{"formula": "single Mn atom adsorbed on the Mo(110) surface at a biaxial tensile strain of 3%", "xc": "r2SCAN+rVV10", "distance to the nearest Mo atom (at its lowest site) [Å]": 2.60, "height above the clean surface's outermost atom (at its lowest site) [Å]": 2.01, "Bader charge (at its lowest site) [e]": 0.20, "magnitude of its Hirshfeld spin moment (at its lowest site) [μB]": 4.40}
{"formula": "single Ag atom adsorbed on the Ru(0001) surface at a biaxial tensile strain of 1.5%", "xc": "r2SCAN+rVV10", "remark": "the program warned about an electronic state", "energy in the hcp hollow less that in the fcc hollow [eV]": -0.009}
{"formula": "cleavage of the Si-N bond in SiF₃-NHSi(NH₂)₃ (a Si3N4 model cluster) by aqueous F⁻", "case": "3 extra explicit H2O, [etchant] = 1 M, associative pathway", "xc": "ωB97M-V/C-PCM//B3LYP-D4", "remark": "this method missed its lab check; the change with temperature is unreliable; ωB97M-V's Si-N barriers are far below those from measured etch rates", "log10 of the Eyring rate per bond in s⁻¹ (80 °C, 1 mol/L of etchant)": 4.3}
{"formula": "trinickel aluminide (Ni₃Al)", "sg": "Pm3̄m", "case": "one S atom captured by the Al monovacancy, S neighboring 12 Ni, incl. Al vacancy formation, μ_S from S₂(g), μ_Al from pure Al", "xc": "r2SCAN+rVV10 on rescaled r2SCAN geometries", "remark": "not checked against measurements; run without spin, though r2SCAN would give the crystal moments", "solution energy (without zero-point energy) [eV]": 1.31, "solution energy (with zero-point energy from r2SCAN) [eV]": 1.32}
{"formula": "trimolybdenum silicide (Mo₃Si)", "sg": "Pm3̄n", "case": "Sᵢ center, preferred site, S from H₂S with H₂ evolution", "xc": "PBEsol on rescaled r2SCAN geometries", "remark": "not checked against measurements", "solution energy (without zero-point energy) [eV]": 5.56, "solution energy (with zero-point energy from r2SCAN) [eV]": 5.51}
{"formula": "amorphous InGaZnO₄ network", "case": "reaction In-O + HCl → In-Cl + H-O of one molecule with one In-O bond, one 2.09 Å site chosen for low transition-state and product energies, attacked In having 5 O nearest neighbours, leaving O having 1 Zn and 2 In, at angles of 93° and 132° to the bond", "xc": "r2SCAN+rVV10", "remark": "a learned potential made the glass", "calculated gap of the cell at Γ (before the molecule comes) [eV]": 1.49}
{"formula": "amorphous mixed oxide of indium, gallium and zinc in the atomic proportions 2:1:2", "case": "O atom (bonded to 2 In and 1 Zn; 2.80 Å from the defect) at an O vacancy (charge +2; the missing O was bonded to 2 In, 1 Ga and 1 Zn; nearest metals Ga at 1.6 Å, Zn at 2.1 Å, In at 2.6 Å, In at 2.8 Å and Zn at 3.4 Å)", "xc": "LAK on r2SCAN geometries", "remark": "such values missed their lab check; a learned potential made the glass", "quadrupole coupling C_Q of ¹⁷O [MHz]": 5.66}
{"formula": "amorphous GeSe network", "case": "reaction Ge-Ge + HCl → Ge-Cl + H-Ge of one molecule with one Ge-Ge bond, at one 2.52 Å bond picked as typical, with the attacked Ge bonded to 4 Ge, and the leaving Ge to 2 Se and 2 Ge at angles of 85°, 114° and 120° to the bond, in the product", "xc": "r2SCAN+rVV10", "remark": "a learned potential made the glass; other bonds change too", "distance from the attacked Ge to the leaving Ge [Å]": 3.68, "distance from the attacked Ge to the molecule's Cl [Å]": 2.24, "distance from the molecule's Cl to the transferred H [Å]": 2.53, "distance from the leaving Ge to the transferred H [Å]": 1.55}
{"formula": "bromine transfer to the surface (NbBr₅* → NbBr₄* + Br*) on Si-terminated NbSi₂(101̄2) with an initial Si adatom density of 13.7 nm⁻²", "case": "1.53 nm² of surface per periodic cell", "xc": "RPBE//rev-vdW-DF2", "remark": "the layer has a lower arrangement that the search missed; the barrier may be too high, as the path starts above the reactants' lowest state; the surface itself rearranges", "energy of the transition state relative to the gas-phase reactant [eV]": 0.25}
{"formula": "amorphous form of In₂O₃", "case": "O atom (neighbours In at 2.10 Å (which has 6 O), In at 2.11 Å (6 O), In at 2.23 Å (6 O), In at 2.32 Å (6 O)), sample 5, generated by quenching, no defect introduced, smeared by 1 eV, energy axis anchored to the peak position measured for ZnO", "xc": "LAK with a full core hole on r2SCAN geometries", "remark": "not checked against measurements; a learned potential made the glass", "peak cross-section of the O K-edge absorption (1st of 2 peaks) [Mb]": 0.87, "peak cross-section of the O K-edge absorption (2nd of 2 peaks) [Mb]": 0.94}
{"formula": "amorphous Si3N4 with 4.3 NH2 and 4.3 NH per nm²", "case": "etch step (*N)3Si(OH) + H2O(g) → (*N)2Si(OH)2 + *NH (H2O breaking the Si-N back bond), at the Si that starts bonded to O at 1.65, N at 1.73, N at 1.78 and N at 1.79 Å, whose 1.79 Å bond breaks, 1.16 nm² cell", "xc": "HSE06-D3(BJ)//r2SCAN+rVV10", "remark": "not checked against measurements; one patch of a glass that a learned potential made; one site of one small amorphous model; the surface is metastable, as it has a lower form", "adsorption energy before reaction (negative if bound) [eV]": -0.81}
{"formula": "bare (110) face of InAs", "case": "Zn atom (in C2H5Zn; bonded to C, and to As of the surface) of the adsorbed product of the step ZnEt2 → ZnEt* + Et*, adsorption density 0.64 nm⁻²", "xc": "HSE06 ΔSCF on r2SCAN+rVV10 geometries", "remark": "not checked against measurements; the product may have lower forms", "core-level Zn 2p3/2 binding-energy shift (relative to Zn bonded to 2 C in gaseous ZnEt2) [eV]": -1.14}
{"formula": "the reaction RhH(PF3)4* → RhH(PF3)3* + PF3* on Rh(111) precovered with 5.7 NH per nm²", "case": "1.57 nm² cell", "xc": "harmonic transition-state theory on r2SCAN+rVV10//rev-vdW-DF2", "remark": "the same calculation in rev-vdW-DF2 missed its lab check on clean surfaces' barriers; any barrier to entering the layer is left out; the slab's lower magnetic state isn't used; may be too fast, as any rise to the separated fragments isn't counted", "log10 of the reaction probability per collision from the gas (300 °C, if the layer doesn't block it)": 0.0}
{"formula": "Cu₂Al₃", "sg": "P3̄m1", "case": "freestanding 1.84-nm-thick (101̄0)-oriented thin film, 16 atomic layers, symmetric Al termination", "xc": "DFT (r2SCAN)", "density of states at the Fermi level [states/(eV atom)]": 0.346}
{"formula": "HfO2", "sg": "Pca21", "case": "C on O's site, on the O site with 4 Hf neighbours at a mean 2.18 Å, net spin 0 μB at charge +4 and 1 μB at charge +3, in a metastable form at charge +4", "xc": "DFT (r2SCAN)", "remark": "it has rearranged away from the named sites", "mass-weighted displacement ΔQ between the charge states (+4/+3) [amu^½ Å]": 3.42, "largest displacement of an atom between the charge states (+4/+3) [Å]": 0.20}
{"formula": "solid Cr(C10H10)(CO)3 (C10H10 has SMILES CC1=Cc2ccccc2C1)", "case": "P212121 molecular crystal, primitive cell of 4 formula units", "xc": "rev-vdW-DF2", "density [g/cm³]": 1.619, "shortest lattice constant [Å]": 8.543, "middle lattice constant [Å]": 10.575, "longest lattice constant [Å]": 12.086, "lowest optical phonon wavenumber at Γ [cm-1]": 35}
{"formula": "amorphous In-Zn oxide (In:Zn = 1:1)", "case": "O atom (bonded to 3 In and 1 Zn; to 4 In and 1 Zn without the defect; 3.37 Å from the defect) at an O vacancy (charge +2; the missing O was bonded to 3 In and 1 Zn; nearest metals In at 2.0 Å, Zn at 2.2 Å, In at 2.4 Å, In at 2.5 Å and In at 3.5 Å)", "xc": "HSE06 on r2SCAN geometries", "remark": "such values missed their lab check; a learned potential made the glass", "quadrupole coupling C_Q of ¹⁷O [MHz]": -2.58}
{"formula": "neutral complex [Ru(C₆H₅O₇)(OH)(H₂O)₂] in water", "case": "octahedral, triplet, ligand bound by 1 alcohol O and 2 carboxyl O, protonated at carboxyl O; ligand, in any protonation state: citrate", "xc": "B3LYP-D4/C-PCM with no outer waters", "O-H bond length of the most positive H [Å]": 0.974, "zero-point energy [kJ/mol]": 480.6, "coordination number of Ru": 6}
{"formula": "CuCl(s)", "sg": "F-43m", "case": "etch reaction CuCl(s) + H2O(g) → Cu(OH)(g) + HCl(g)", "xc": "rev-vdW-DF2//r2SCAN+rVV10", "remark": "only r2SCAN+rVV10 has a lab check's verdict", "overall reaction energy per atom removed [eV]": 3.36}
{"formula": "amorphous indium-gallium oxide (3:1 In:Ga)", "case": "In atom (neighbours O at 2.03, 2.09, 2.13 and 2.24 Å; nearest metal In at 2.90 Å; 2.02 Å from the defect) at an O vacancy with one H 3.4 Å away (charge 0; as H on metal; the missing O was bonded to 2 In and 1 Ga; the metals nearest to the vacant site are In at 2.0 Å, In at 2.1 Å, In at 3.4 Å, In at 3.5 Å and In at 3.7 Å)", "xc": "DFT (r2SCAN)", "remark": "a learned potential made the glass; this form is never the stable one in HSE06", "net s spin on the atom (in its PAW sphere) [electrons]": 0.048, "net p spin on the atom (in its PAW sphere) [electrons]": 0.052, "net d spin on the atom (in its PAW sphere) [electrons]": 0.014}
{"formula": "slab of Al₀.₂₅Ga₀.₇₅N with Si₃N₄-covered polar faces", "case": "Ga atom (bonded to 1 H at 1.90 Å and 4 N at 1.93 to 2.02 Å; bonded to the added H; 3.3 Å into the Al0.25Ga0.75N from the interface at the metal face (0001) of Al0.25Ga0.75N) at interstitial H (charge -1; 2.6 Å into the Al0.25Ga0.75N from the interface at the metal face (0001) of Al0.25Ga0.75N) in a stack", "xc": "HSE06 ΔSCF", "remark": "atoms' shifts narrowly missed their lab check; one small model of the interface", "core-level Ga 2p binding-energy shift (relative to the mean line inside the Al0.25Ga0.75N without the defect) [eV]": -0.85}
{"formula": "aqueous reaction in which water, with the aid of HF, breaks the Si-F bond on post-halogen-etch silicon (modeled as the cluster Si(SiH₃)₃-F)", "case": "3 extra explicit H2O, [etchant] = 1 M, associative pathway", "xc": "ωB97M-V/SMD//B3LYP-D4", "remark": "this method missed its lab check", "Gibbs energy of the product complex relative to the separated reactants (25 °C) [kJ/mol]": 38.7}
{"formula": "PtSi", "sg": "Pnma", "case": "MnP-type structure, axes b < a < c", "measured": "a = 5.595, b = 3.603, c = 5.932 Å (diffraction, on the paper's own axes)", "xc": "DFT (PBEsol)", "remark": "in r2SCAN the structure is unstable, or nearly so, even before it's strained", "lattice constant a [Å]": 5.579, "lattice constant b [Å]": 3.609, "lattice constant c [Å]": 5.921}
{"formula": "H interstitial in amorphous Ga₂O₃", "case": "S3 (180-atom structural model)", "xc": "r2SCAN + transition-state theory", "remark": "a learned potential made the glass; the activation energy is too high, to judge by measurements", "log10 of the defect's diffusivity in cm²/s (charge +1, at 100 °C)": -14.2, "log10 of the defect's diffusivity in cm²/s (charge +1, at 200 °C)": -11.6, "log10 of the defect's diffusivity in cm²/s (charge +1, at 300 °C)": -10.0, "log10 of the defect's diffusivity in cm²/s (charge +1, at 400 °C)": -8.8}
{"formula": "Be-substituted SiGe (F-43m, Si-site dopant fraction 6.25%, dopant concentration 1.5×10²¹ cm⁻³)", "case": "non-SOC calculation, ordered alloy host at its undoped r2SCAN lattice constants, periodic neutral impurity array", "xc": "HSE06 on r2SCAN geometries", "remark": "not checked against measurements", "energy of the conduction valley at L relative to the band edge (undoped host) [eV]": 0.426, "change on doping in the energy of the conduction valley at L relative to the band edge [eV]": 0.041}
{"formula": "amorphous SiCN:H with a hydrogen content of 21 at.% (simulation cell Si₄₆N₃₂C₂₆H₂₈)", "case": "reaction Si-C + H2 → Si-H + H-C of one molecule with one Si-C bond, at one 1.96 Å bond picked as typical, with the attacked Si bonded to 3 N and 1 C, and the leaving C to 4 Si at angles of 111°, 122° and 127° to the bond, before the molecule comes", "xc": "r2SCAN+rVV10", "remark": "the glass is a bond-switching model", "Bader charge of the attacked Si [e]": 2.93, "Bader charge of the leaving C [e]": -2.66}
{"formula": "reaction Sc(cyclo[CCHCHCHCH])Cp2* → ScCp2* + cyclo[CCHCHCHCH]* on Sc/Si-terminated ScSi(010) (axes c < a < b)", "xc": "harmonic transition-state theory on rev-vdW-DF2", "remark": "this method missed its lab check on barriers; an adsorbate's ring lies on the surface, and has nearly left its metal; the saddle has no imaginary mode on a rigid slab; the barrier may be too low, as DFT didn't follow the whole path", "log10 of the forward rate constant in s⁻¹ (200 °C)": 2.9, "log10 of the forward rate constant in s⁻¹ (300 °C)": 4.6, "log10 of the forward rate constant in s⁻¹ (400 °C)": 5.9}
{"formula": "hydroxylated (001) surface of anatase TiO₂ with 4.7 terminal OH groups per nm²", "case": "Cl atom (in AlCl2; bonded to Al; accepting an H bond from O; one of 2 alike) of the adsorbed product of the step O-H* + AlCl3 → O-AlCl2* + HCl, adsorption density 0.78 nm⁻²", "xc": "HSE06 ΔSCF on r2SCAN+rVV10 geometries", "remark": "its lab check passed, but had no case like this; the real surface's full reconstruction is left out; the product may have lower forms", "core-level Cl 2p3/2 binding energy (from the vacuum level of the adsorbate-free surface, calibrated to one measured line) [eV]": 204.43}
{"formula": "amorphous mixed oxide of indium, gallium and zinc in the atomic proportions 1:2:1", "case": "O atom (bonded to 2 In and 2 Ga at 1.97 to 2.46 Å), quenched structure 7, no defects", "xc": "LAK on r2SCAN geometries", "remark": "such values missed their lab check; a learned potential made the glass", "quadrupole coupling C_Q of ¹⁷O [MHz]": -1.87}
{"formula": "wurtzite GaN", "sg": "P63mc", "case": "Zn on Ga's site next to a vacancy of Ga, net spin 0 μB at charge 0 and 1 μB at charge -1, in a metastable form at charge -1", "xc": "DD-r2SCAN", "remark": "the same atoms are lower as another defect", "mass-weighted displacement ΔQ between the charge states (0/-1) [amu^½ Å]": 2.15, "largest displacement of an atom between the charge states (0/-1) [Å]": 0.11}
{"formula": "a single Pt adatom on W(110) under 3% of biaxial tension", "xc": "transition-state theory on PBEsol with r2SCAN+rVV10's prefactor", "remark": "not checked against measurements", "rate per path of hopping in the easiest direction (25 °C) [s⁻¹]": 41, "rate per path of hopping in the easiest direction (100 °C) [s⁻¹]": 4600, "rate per path of hopping in the easiest direction (250 °C) [s⁻¹]": 980000, "rate per path of hopping in the easiest direction (400 °C) [s⁻¹]": 1.9e+07}
{"formula": "amorphous GeO₂ network", "case": "one Ar atom, at one cell's bottleneck, in a ring of 7 Ge and 7 O atoms, centred 1.51 Å from the nearest atom of the undisturbed glass, closest contact Ar to O 2.69 Å, at the transition state", "xc": "r2SCAN+rVV10", "remark": "a learned potential made the glass", "harmonic wavenumber of the guest with the glass held still (highest mode) [cm-1]": 230, "harmonic wavenumber of the guest with the glass held still (2nd highest mode) [cm-1]": 140}